## VNb2TaO10 (space group #6), under biaxial strain of -1.5% in the (001) plane
PET-OMat-S+D3(BJ) (machine-learned potential) results
V/N: 13.6 Å³/atom

## Pb2Ru3La (space group #191), at 6 gigapascals
vdW-DF2 results
magnetization M: 0.00 μ_B/atom

## Zn2CoTi (space group #225), constrained to the TiPdZn2 lattice
r²SCAN results
mean density of states in a window of roughly ±0.2 eV centred on E_F: 0.817 states/eV per atom
average electron speed at the Fermi level: 2.649 10⁵ m/s
spin polarization P close to the Fermi level: -51.81 %
maximum atom-resolved spin moment: 1.711 Bohr magnetons

## MoW3S4Te4 (space group #6)
r²SCAN+rVV10 results
mean density of states in a window of roughly ±0.4 eV centred on E_F: 0.277 states/eV per atom

## CrNaSe2 (space group #166)
PBEsol+U results
electron effective mass: 0.33 mₑ

## chalcopyrite CuGaSe2 (space group I-42d)
PBE+D3 results
V/N: 22.1 Å³/atom
lab value: volume 21.76 Å³/atom (293 K, diffraction)

## Nd4PbSrO8 (space group #38)
r²SCAN results
magnetization M: 0.86 μ_B/atom

## NbTaC2 (space group #2)
PBEsol results
V/N: 11.0 Å³/atom

## Zn3HgSe2Te2 (space group #25), uniaxially strained by +1.5% along [100]
PBEsol+D3(BJ) results
theoretical energy band gap: 0.37 eV

## CaPbSb4O12 (space group #162)
MACE-MPA-0 (machine-learned potential) results
heat of formation: -1.85 eV per atom

## zinc-blende indium mononitride
HSE03 results
theoretical minimum direct energy gap: 0.222 eV
lab value: band gap 0.61 eV (zincblende, direct)

## Sn5Ge3 (space group P-43m)
PBEsol results
heat of formation: 0.03 eV per atom